DFT results

We ran MACE-MPA-0 (machine-learned potential) on La2AlSi in Amm2 and found that its V/N is 27 A^3/atom.
When Y3BiO2S4 in Cm, #8 is calculated with r²SCAN+D3(BJ), the average high-frequency dielectric constant is 7.125 and the mean long-wavelength refractive index is 2.669.
We ran DFT-r2SCAN on LiAgSe in F-43m, #216 (remark: without LO-TO splitting) and found that its ω_max(Γ) is 216 cm⁻¹.
When PdCuZn in I4mm, #107 is calculated with DFT-HSE06 (remark: doubtful: it relaxed to a cell whose proportions differ from the given one's by over 8%), the minimum optical phonon frequency ω_min at the Γ point (imaginary modes negative) is 166.4 cm⁻¹.
We ran SevenNet-l3i5 (machine-learned potential) on tetragonal SrZrO3 in I4/mcm, #140 and found that its V/N is 14 A^3/atom. In the lab, SrZrO3 (Pnma) shows a volume of 13.79 Å³/atom (diffraction).
We ran HISS on HfMoSi in Ima2, #46 and found that its electronic density of states near the Fermi level (within about 0.2 eV) is 0.356 states/eV per atom.
When FeSi in Pm-3m (-1% biaxial strain in the (110) plane) is calculated with CHGNet 0.3.0 (machine-learned potential), the E_strained − E_unstrained is 1.545 meV atom⁻¹ and the mean in-plane stress σ∥ (positive = tensile) is -2.635 GPa.
We ran LAK on IrCu4Al5 in P4/m, #83 and found that its electronic density of states near the Fermi level (within about 0.2 eV) is 0.238 states/eV per atom.